HfZr3I8 (R3m) | rVV10 | theoretical VBM–CBM gap: 0.48 eV
Ag2KRbTe2 (P-3m1, no. 164) | optB88-vdW | E_form: -0.71 eV/atom
Co2GeS4 (I-42m) | HSE06 hybrid DFT (remark: doubtful: it relaxed to a cell whose proportions differ from the given one's by over 8%) | magnetic moment: 0.00 μB/atom
Ga4InAs2Sb3 (R3m, no. 160), +0.75% strain applied along the [0001] axis | PET-OMat-S (machine-learned potential) | lowest zone-centre optic mode frequency (negative when imaginary): 31.99 cm⁻¹
In3Ni2 (P-3m1, no. 164), biaxially strained by +2% in the (11-20) plane | HSE06 hybrid DFT | theoretical VBM–CBM gap: 0.00 eV
VTaNb (P3m1) | DFT (PBEsol) | (ρλ)_avg over directions: 5.507 10⁻¹⁶ Ω m² | (ρλ)_ab: 5.768 10⁻¹⁶ Ω m² | (ρλ)_c: 5.051 10⁻¹⁶ Ω m² | VRH Poisson's ratio: 0.388 | speed of sound (longitudinal, polycrystalline): 4.758 km s⁻¹ | transverse acoustic velocity vT in polycrystalline form: 2.032 km s⁻¹
AgTi3 (Pm-3n, no. 223), biaxially strained by -3% in the (001) plane | OFR2 | DOS near EF (about ±0.2 eV): 1.137 states/eV per atom | strain energy: 27.47 meV per atom | direction-averaged in-plane stress σip (positive for tension): -8.945 GPa
alpha-GeTe (R3m, no. 160), strained +1.5% in shear between [0001] and [1-100] | r2SCAN meta-GGA | lowest zone-centre optic mode frequency (negative when imaginary): 104.7 cm⁻¹
MgHg3Se2Te2 (Cmm2) | HSE06 hybrid DFT | E_form: -0.51 eV/atom
Al2GaN3 (Imm2, no. 44), biaxially strained by +2% in the (001) plane | r2SCAN meta-GGA | volume: 10.9 A^3/atom
ZnHg2CdTeS3 (Amm2, no. 38), strained +6.75% in shear between [010] and [001] | r2SCAN meta-GGA | theoretical lowest direct band-gap energy E_dir: 0.351 eV
cubic FeBaO3, under 1.5 GPa | WC | volume: 11.8 A^3/atom; vs experiment: FeBaO3 (R3m) at ambient pressure: volume 13.08 Å³/atom (293 K, diffraction)